Calculated properties

[DFT-r2SCAN] Al1 Pt2 in Pmma, no. 51, -3% equibiaxial strain in (100): lattice constant a = 16.92 Å, b = 3.807 Å, c = 5.299 Å, ρ = 16.24 g/cm^3, nearest-neighbor distance averaged over all atoms = 2.555 Å, smallest first-neighbour distance of aluminum = 2.478 Å [experimental value: Al1 Pt2 (Pmma): a = 16.297, b = 3.921, c = 5.439 Å (on the paper's own axes)]
[AM05] L12 TiPd3 in Pm-3m, -1% biaxial strain in the (111) plane: electronic DOS in a window of about ±0.2 eV centered on the Fermi energy = 0.584 states/eV per atom, average band velocity magnitude at EF = 2.021 10⁵ m/s
[DFT-PBEsol] Al2 As4 In3 Sb1 in R3m, no. 160, keeping the In3Al2P4Sb lattice: theoretical min. direct gap = 0.426 eV
[vdW-DF-cx] Al1 In4 P1 Sb4 in R3m, no. 160: V/N = 32.5 A^3/atom